Calculated properties

compound	space group	case	functional	computed minimum direct energy gap [eV]	observed
rhombohedral BaTiO3	R3m	under uniaxial strain of -1.5% in the [0001] direction	GW (G₀W₀@PBE)	3.888	unstrained BaTiO3 (tetragonal, P4mm): smallest direct gap = 3.05 eV (single crystal, 298 K, from k^2 extrapolation, optical absorption edge)
2H-AlN	-	1.5 GPa	HSE06+D3(BJ)	5.609	AlN (wurtzite, P63mc) at ambient pressure: band gap = 6.0 eV (300 K)
antifluorite Rb2S	Fm-3m	-	rSCAN	2.599	-
NaTlO2	R-3m	-3% biaxial strain in the (0001) plane	PBEsol+D3(BJ)	0.850	-
KAgF4	I4/mcm	-	HSE06@PBE	3.962	-
zincite (ZnO)	-	biaxially strained by -1% in the (0001) plane	GW (G₀W₀@PBE)	1.788	unstrained ZnO (P63mc): band gap = 3.4 eV (0 K)
antifluorite Rb2Te	Fm-3m	under uniaxial strain of -2% in the [001] direction	LDA	2.142	-
rhombohedral YOF	R-3m	-	r2SCAN	5.498	band gap = 7.2 eV (powder)